monoclinic Hg2Ga2S3Se (Cm, No. 8), using the In2Ga2S3Se cell parameters by HSE06 hybrid DFT -> calculated band gap 0.00 eV
KRbCdZn2Se4 (Cm) by r2SCAN meta-GGA -> energy of formation -1.03 eV per atom
rhombohedral Pb3Si4Ge7 (R3m, No. 160) by PET-MAD-S 1.6 (machine-learned potential) -> elastic constant C44 26.27 GPa, Poisson's ratio (Hill average) 0.281, longitudinal speed of sound in a polycrystal 4.116 km/s, transverse speed of sound in a polycrystal 2.272 km/s, elastic Debye temperature 255.5 K
tetragonal KNaSn2Bi2 (P4mm, No. 99) by r2SCAN meta-GGA -> energy of formation -0.16 eV per atom
Heusler ScCo2Sn by HSE06 hybrid DFT (remark: doubtful) -> volume 16.3 Å³ per atom [experimental value: volume = 14.81 Å³/atom (diffraction)]
CdPbO3 (R-3) by DFT-LDA -> volume 13.6 Å³ per atom
tetragonal Zn2SeS (P-4m2, No. 115), (2+2) SL by DD-r2SCANH -> calculated band gap 3.23 eV
rhombohedral graphite (carbon), [1-100], [11-20] shear strain component = +3.38% by GFN1-xTB (tight binding) (remark: without LO-TO splitting) -> top optical phonon 1519 cm⁻¹ [experimental value: unstrained C (diamond, Fd-3m): highest zone-centre phonon = 1333 cm⁻¹ (single crystal, confocal micro-Raman)]
rhombohedral MnCdSe2 (R-3m, No. 166) by GGA-PBEsol -> energy of formation -0.27 eV per atom
trigonal Si3Ge2Sn (P3m1, No. 156) by PET-OMat-S (machine-learned potential) (remark: without LO-TO splitting) -> top optical phonon 436 cm⁻¹
tetragonal RaAuSeF (P4/nmm, No. 129), biaxially strained by -1.5% in the (110) plane by GGA-PBEsol (remark: without LO-TO splitting) -> top optical phonon 246 cm⁻¹
orthorhombic Zr4Nb4Al3Ga (Amm2, No. 38) by HSE12s (remark: doubtful: the cell and its end members may not have kept one structure) -> energy of mixing from ZrNbGa and ZrNbAl in the I4/mmm structure 0.609 meV/atom